Calculated properties

formula  space group  system  functional  remark  result  experiment
O4SnTi  Pmn21  -  rigid-ion Morse (force field)  -  V/N 11.2 Å3/atom  -
CoMnP  P-62m  -  DFT-PBE  -  V/N 11.3 Å3/atom  CoMnP (Pnma): volume = 11.68 Å³/atom (diffraction)
GeC  Pm  -  DFT (r2SCAN)  -  V/N 12.5 Å3/atom  -
Cd3Hg2Se5  I-4m2  -  MS2  -  computed bandgap energy 0.15 eV  -
GeO2SiSr6  Pmma  ordered Pmma structure with 67% unlike-atom pairs  PBE+D3  doubtful: it includes the strain energy of another functional's geometry  ΔE relative to the Imm2 configuration 0.071 meV atom⁻¹  -
SSeZn2  P-4m2  -  PET-OMAD-S (machine-learned potential)  -  V/N 20.7 Å3/atom  -
rutile HfO2  -  -  DFT (r2SCAN)  -  average electron effective mass 0.77 m_0  -
Al4Ni3  C2/m  uniaxial strain ε = -1% along [001]  DFT-PBE  -  longest Ni bond length in the first coordination shell 2.523 angstrom; avg. transverse strain εT 0.538 %  -
CInSc2 MAX phase  -  -  optB88-vdW  -  D(E) averaged from about 0.2 eV below to about 0.2 eV above EF 0.506 states/eV per atom  -
LiAg2Al  P4/mmm  P4/mmm order with 67% unlike pairs  PET-MAD-S 1.6 (machine-learned potential)  -  ΔE relative to the Fm-3m configuration 20.78 meV atom⁻¹  -
AsP3Sn2Zn2  C2  biaxially strained by +2% in the (010) plane, cell otherwise fixed  PBEsol+U  -  average electron effective mass 0.05 m_0  -
Al2BiP  R-3m  -  DFT (r2SCAN)  without LO-TO splitting  ω_max(Γ) 294 1/cm  -
KLaSn2O6  P4/mmm  -  DFT (r2SCAN)  -  volumetric mass density 6.325 g/cm³; mean nearest-neighbour distance 2.186 angstrom; lattice parameter a 4.055 angstrom; c 8.167 angstrom; avg. NN distance at the Sn site (6 neighbors) 2.046 angstrom  -
C4NbTa2W  P-6m2  biaxial ε∥ = -2%, (0001) plane  MACE-MPA-0 (machine-learned potential)  -  V/N 10.9 Å3/atom  -
KCr2Mn6O16  P-1  -  PBE+U  -  enthalpy of formation -1.97 eV atom⁻¹  -
PtRu5  P-3m1  -  MACE-MPA-0 (machine-learned potential)  -  arithmetic mean of the Voigt and Reuss shear moduli 184.9 GPa; isotropic Young's modulus in the Voigt–Reuss–Hill (VRH) scheme 461.5 GPa; single-crystal elastic constant C11 603.2 GPa; single-crystal elastic constant C12 187.1 GPa; single-crystal elastic constant C13 144.5 GPa; single-crystal elastic constant C33 590.2 GPa  -
NbO3Pb  Pm-3m  -  PET-OMAD-S (machine-learned potential)  -  arithmetic mean of the Voigt and Reuss shear moduli 57.15 GPa; isotropic Young's modulus in the Voigt–Reuss–Hill (VRH) scheme 154.8 GPa; single-crystal elastic constant C11 334.3 GPa; single-crystal elastic constant C12 98.07 GPa; single-crystal elastic constant C44 33.49 GPa; Poisson's ratio (Hill) 0.354  -
β-N4Si3  -  biaxial ε∥ = +0.75%, (0001) plane  PET-MAD-S 1.6 (machine-learned potential)  -  V/N 10.5 Å3/atom  unstrained N4Si3 (P63/m): volume = 10.40 Å³/atom (295 K, diffraction)
SnGeTe2  R-3m  -1% uniaxial strain along [11-20]  DFT-PBEsol  -  strain energy per atom 0.608 meV atom⁻¹; σ (uniaxial, tension positive) -0.624 GPa  -
GaIn3Se2Te2  C2  biaxial ε∥ = +2.25%, (010) plane  PET-MAD-S 1.6 (machine-learned potential)  -  V/N 31.4 Å3/atom  -
MnS8Ta4  P63/mmc  biaxial ε∥ = +2.4%, (0001) plane  CHGNet 0.3.0 (machine-learned potential)  -  V/N 19.5 Å3/atom  -
CoFePt  C2/m  -  rSCAN  -  net magnetization 1.70 Bohr magnetons per atom  -
sc As  -  -  DFT (r2SCAN)  -  V/N 19.8 Å3/atom  As (R-3m): volume = 21.33 Å³/atom (78 K, diffraction)
HfTaGa4  Pmmm  -  DFT-PBE  -  enthalpy of formation -0.13 eV atom⁻¹  -
Cd2SSe  P3m1  -  DFT (LDA)  -  volumetric mass density 5.435 g/cm³; mean nearest-neighbour distance 2.537 angstrom; lattice parameter a 4.170 angstrom; c 13.63 angstrom; avg. NN distance at the Cd site (4 neighbors) 2.555 angstrom  -
rock-salt PSc  Fm-3m  -  DFT-PBE  -  bulk modulus B0 98 GPa  -
W2TiReS8  P3m1  +1% uniaxial strain along [11-20]  PBE+D3(BJ)  -  avg. transverse strain εT -0.235 %  -
MgO4Zn3  Pc  -  DFT-PBEsol  -  V/N 11.9 Å3/atom  -
cubic O3PbTi  Pm-3m  optimized from Pm-3m input geometry  DFT-PBE  -  enthalpy of formation -2.25 eV atom⁻¹  O3PbTi (distorted CaTiO3 type, P4mm): formation enthalpy = -286.5 kcal/mol (298 K)
Ni2O4Zn  Fd-3m  -  LDA+U  -  net magnetization 0.29 Bohr magnetons per atom  -
Ge2NiPt3Si2  Pm  biaxial ε∥ = +0.8%, (010) plane  vdW-DF-cx  -  D(E) averaged from about 0.2 eV below to about 0.2 eV above EF 0.293 states/eV per atom; strain energy per atom 0.884 meV atom⁻¹; mean in-plane stress (negative in compression) 1.131 GPa  -
Mo3S8Sn  Imm2  -  DFT (LDA)  -  D(E) averaged from about 0.4 eV below to about 0.4 eV above EF 0.229 states/eV per atom  -